DFT results

tetragonal La$_{2}$InGe (P4/mmm, tetragonal)
functional: SCAN+rVV10
mean atomic volume: 28 Å³/atom

monoclinic CdSbS$_{2}$Br (C2/m, monoclinic)
functional: r2SCAN+rVV10+SOC
mean atomic volume: 25 Å³/atom
observed: volume 24.56 Å³/atom (293 K, diffraction)

monoclinic CsAlSe$_{3}$ (Cc, monoclinic)
functional: B3LYP
mean atomic volume: 38 Å³/atom

monoclinic Ca$_{2}$ZnC$_{3}$N$_{6}$ (C2/m, monoclinic), at p = 16 GPa
functional: PET-MAD-S 1.6 (machine-learned potential)
mean atomic volume: 11 Å³/atom

Zr2Co2FeNi (C2/m)
functional: PBEsol
mean atomic volume: 13 Å³/atom

LiNbO3-type magnesium metatitanate (R3c, rhombohedral)
functional: N12
mean atomic volume: 10 Å³/atom
observed: MgTiO3 (R-3): volume 10.25 Å³/atom (diffraction)

trigonal Y$_{2}$ZrCu$_{3}$ (P-3m1, trigonal)
functional: HSE06
mean atomic volume: 20 Å³/atom

rhombohedral Pb$_{6}$CdSTe$_{6}$ (R3m, rhombohedral), (0001)-plane biaxial strain: +1.5%
functional: PBEsol
mean atomic volume: 32 Å³/atom

β-moly disilicide (P6$_{2}$22, hexagonal)
functional: PET-OMat-S+D3(BJ) (machine-learned potential)
mean atomic volume: 13 Å³/atom
observed: MoSi2 (I4/mmm): volume 13.42 Å³/atom (diffraction)

hexagonal Cu$_{2}$Si (P-62m, hexagonal)
functional: vdW-DF-cx
mean atomic volume: 12 Å³/atom

ScGa2AlN4 (Amm2), -0.75% uniaxial strain along [100]
functional: WC
mean atomic volume: 12 Å³/atom

trigonal AlBiCl$_{6}$ (P312, trigonal)
functional: rVV10
mean atomic volume: 28 Å³/atom
observed: AlBiCl6 (P21/c): volume 29.79 Å³/atom (diffraction)

PdPtSb (F-43m)
functional: r²SCAN
mean atomic volume: 20 Å³/atom

tetragonal beryllium selenide (P4/nmm, tetragonal), +1% [100] uniaxial strain
functional: PET-OMAD-S+D3(BJ) (machine-learned potential)
mean atomic volume: 17 Å³/atom

Ga5N2As3 (R3m)
functional: r2SCAN+SOC
mean atomic volume: 18 Å³/atom

monoclinic La$_{3}$Fe$_{6}$Si$_{2}$Ge (C2/m, monoclinic)
functional: r²SCAN
mean atomic volume: 19 Å³/atom